Computed values

crystal; space group; case; functional; remark; result; experiment
AlYO3; R-3c; -; PET-OMat-S (machine-learned potential); doubtful: the cell is unstable against strain in DFT; "G_VRH 41.68 GPa; Hill Young's modulus EH 116.6 GPa; second-order elastic constant C11 266.6 GPa; second-order elastic constant C12 251.1 GPa; second-order elastic constant C13 87.92 GPa; second-order elastic constant C33 347.2 GPa"; -
diamond cubic Si; Fd-3m; -; PBEsol; -; "G_VRH 61.58 GPa; Hill Young's modulus EH 151.6 GPa; second-order elastic constant C11 156.7 GPa; second-order elastic constant C12 62.40 GPa; second-order elastic constant C44 73.62 GPa"; shear modulus 65.97 GPa (298 K), Young's modulus 161 GPa (polycrystal), C11 166 GPa (single crystal, 300 K), C12 63.9 GPa (diamond, single crystal, pure), C44 79.6 GPa (single crystal, 298 K, adiabatic)
K4HI3; P4/mmm; fixed K4HBr3 cell; PBEsol; -; "G_VRH 8.66 GPa; Hill Young's modulus EH 23.45 GPa; second-order elastic constant C11 38.74 GPa; second-order elastic constant C12 33.31 GPa; second-order elastic constant C13 7.59 GPa"; -
cubic perovskite MgKF3; -; -; SevenNet-0 (machine-learned potential); -; "G_VRH 43.22 GPa; Hill Young's modulus EH 107.2 GPa; second-order elastic constant C11 124.8 GPa; second-order elastic constant C12 40.92 GPa; second-order elastic constant C44 44.07 GPa; Poisson's ratio (Voigt–Reuss–Hill average) 0.241"; shear modulus 48.9 GPa (298 K, ultrasonic pulse superposition), C11 138.5 GPa (298 K, ultrasonic pulse superposition), C12 44.1 GPa (298 K, ultrasonic pulse superposition), C44 50 GPa (298 K, ultrasonic pulse superposition), Poisson's ratio 0.234 (perovskite, single crystal, 298 K, Hill average of single-crystal constants, ultrasonic pulse)
ordered Mg0.5Zn0.5O; P3m1; -; rigid-ion Morse (force field); -; "G_VRH 34.36 GPa; Hill Young's modulus EH 94.92 GPa; relative total energy (Pmn21 phase taken as zero) -26.81 meV/atom"; -
zinc-blende HgTe; -; -; WC; doubtful; "G_VRH 13.43 GPa; Hill Young's modulus EH 36.40 GPa; second-order elastic constant C11 51.79 GPa; second-order elastic constant C12 36.90 GPa; second-order elastic constant C44 19.94 GPa; Poisson's ratio (Voigt–Reuss–Hill average) 0.355"; shear modulus 14.7 GPa, Young's modulus 39.4 GPa (290 K, Hill average from single-crystal stiffnesses), C11 54.8 GPa (zincblende, 290 K), C12 38.1 GPa (zincblende, 290 K), C44 20.4 GPa (single crystal, 290 K), Poisson's ratio 0.35 (290 K, Hill average from single-crystal stiffnesses)
AlIn2ScO6; P-6m2; -; MACE-MPA-0+D3(BJ) (machine-learned potential); -; "G_VRH 69.58 GPa; Hill Young's modulus EH 183.1 GPa; second-order elastic constant C11 255.2 GPa; second-order elastic constant C12 149.5 GPa; second-order elastic constant C13 103.8 GPa; second-order elastic constant C33 265.9 GPa"; -
MgTiO3; R-3c; -; SevenNet-0 (machine-learned potential); -; "G_VRH 87.71 GPa; Hill Young's modulus EH 228.1 GPa; second-order elastic constant C11 354.3 GPa; second-order elastic constant C12 176.0 GPa; second-order elastic constant C13 112.8 GPa; second-order elastic constant C33 249.4 GPa"; -